Calculations on Sb substituting for Te (next to 3 Au and 1 In) in AuInTe2 (space group R3m) (1 in 14) with r2SCAN yield a unit-cell parameter a of 4.568 Å, a c of 22.66 Å, an average distance from the dopant site to its 4 nearest neighbors of 2.639 Å and a relative variation of the volume per atom of 0.285 %. With PBE+D3(BJ), we obtain for a two-dimensional crystal of PtSnZr2S8 (space group C2/m, #12) (2 layers) a mean distance to the closest neighbouring atom of 2.466 Å, an out-of-plane distance between the outermost atoms of 8.673 Å and an average interlayer spacing of 5.632 Å. With PBEsol, we obtain for a (10-10)-oriented surface of wurtzite MgO (11.4 Å film) an ionisation energy of 5.47 eV. When MgO (Fm-3m) is measured, the ionisation energy is 6.7 eV (MIES). Calculations on In2Ga3AlP6 (space group Pm) with PET-OMat-S (machine-learned potential) yield a bulk modulus K of 70 GPa. With PBE, we obtain for a (100)-oriented surface of ordered PtGe0.5Si0.5 (space group Pmn21, #31) (3.7 Å film) a surface energy of 0.85 J m⁻². With HSE06, we obtain for LiCuIn2Te4 (space group I-4) (remark: doubtful: it includes the strain energy of another functional's geometry) a ΔE_mix vs. I-42d CuInTe2 and I-42d LiInTe2 of 4.569 meV per atom. Calculations on a (110)-oriented surface of WZrTe8 (space group P422, #89) (13.7 Å film) with PBEsol yield a surface energy of 0.27 J m⁻². Calculations on the neutral Cu interstitial (Cu_i) in GeS (space group R3m, #160) (32-atom cell) with optB88-vdW (remark: doubtful: the k-points may have missed a band edge, or a crossing of bands) yield a calculated maximum gap around the Fermi energy of 0.484 eV. Experiment gives undoped GeS (Pnma) a band gap of 1.8 eV (300 K). Calculations on Al4As3PO16 (space group I-4, #82) with MACE-MPA-0 (machine-learned potential) yield a C44 of 16.01 GPa, a max. Γ phonon freq. (computed cell) of 1098 cm⁻¹, a ΔE_mix vs. I-4 AlAsO4 and I-4 AlPO4 of 1.017 meV per atom, a Poisson's ratio (Voigt–Reuss–Hill average) of 0.170, a longitudinal wave velocity of the polycrystalline aggregate of 4.414 km/s and an aggregate shear-wave velocity VS of 2.784 km/s. With r2SCAN, we obtain for an As-for-Si substitution (As_Si) (site 5 of 9) in ordered Ge0.25Si0.75 (space group P3m1, #156) (1 in 27) a substitution energy of 0.64 eV. Calculations on a (100)-oriented surface of β-Ga2O3 (space group C2/m, #12) (11.9 Å film) with PBE0@PBE yield a CBM depth below vacuum of 4.05 eV. In the lab, it shows an electron affinity of 4 eV (single crystal, (100) face, photoemission spectroscopy). With PBE, we obtain for a (100)-oriented surface of ordered In0.2Ga0.8As (space group Imm2, #44) (8.3 Å film) a surface energy of 0.53 J m⁻². Calculations on a two-dimensional crystal of 1T-SnSe2 (2 layers) with HSEsol yield a calculated minimum direct band gap of 1.542 eV. In experiments on bulk SnSe2 (CdI2 type, P-3m1), the smallest direct gap is 1.97 eV (single crystal, 77 K, allowed direct transitions, optical absorption edge). With PBE, we obtain for the (100) surface of AuPS4 (space group I-4) (6.6 Å film) a mean distance to the closest neighbouring atom of 2.119 Å, a geometric slab thickness excluding atomic radii of 5.496 Å and a shortest interatomic contact of 2.057 Å. With PET-OMat-S (machine-learned potential), we obtain for FeCo2Ni3 (space group C2/m) a modulus of rigidity (Hill average) of 91.23 GPa, a Young's modulus E in the Hill approximation of 231.3 GPa, a Poisson's ratio (Voigt–Reuss–Hill average) of 0.268, a longitudinal wave velocity of the polycrystalline aggregate of 5.700 km/s, an aggregate shear-wave velocity VS of 3.211 km/s and a Debye temperature (elastic) of 479.1 K. Calculations on the (010) surface of TiIrO4 (space group Cmmm) (9.7 Å film) with r2SCAN yield a calculated electronic band gap of 0.00 eV. Calculations on the (110) surface of pyrite-type ZnSe2 (space group Pa-3) (9.0 Å film) with PET-MAD-S 1.6 (machine-learned potential) yield a surface energy of 0.38 J m⁻². Calculations on In (space group Im-3m) with PBE yield an electronic DOS in a window of about ±0.2 eV centered on the Fermi energy of 0.472 states/eV per atom and a mean magnitude of the group velocity on the Fermi surface of 14.90 10⁵ m/s. With PBE, we obtain for the (100) surface of LiCoAs (space group P4/nmm) (5.6 Å film) a mean distance to the closest neighbouring atom of 2.425 Å, a geometric slab thickness excluding atomic radii of 4.017 Å and a shortest interatomic contact of 2.257 Å. Calculations on a neutral Al vacancy defect (Vac_Al) (site 2 of 2) in β-AlF3 (24-atom cell) with PBE+D3(BJ) yield a calculated maximum gap around the Fermi energy of 6.738 eV and a calculated electronic gap between occupied and empty levels of 0.000 eV. In experiments on undoped AlF3 (R-3c), the band gap is 11.0 eV (approximate value). With PBE, we obtain for a C-for-N substitution (C_N) (site 3 of 8) in ordered Si2.5Ge0.5N4 (space group Pm, #6) (1 in 16) a substitution energy of 3.09 eV. With PBEsol, we obtain for a (100)-oriented surface of NiRhAs (space group P4/nmm, #129) (7.1 Å film) a surface energy of 1.77 J m⁻². Calculations on a substitutional Sn dopant (Sn_Si) in Si-III (1 in 32) with PBE yield a unit-cell parameter a of 6.698 Å, an average distance from the dopant site to its 4 nearest neighbors of 2.605 Å and a relative variation of the volume per atom of 1.899 %. Calculations on a neutral Au antisite on the Ca site (Au_Ca) in AuCa2As (space group Immm, #71) (under -3% of biaxial strain in the (110) plane (on the ordered crystal's own axes), 32-atom cell, from the pure elements) with PBE (remark: doubtful: it includes the strain energy of another functional's geometry) yield an E_f of 1.93 eV.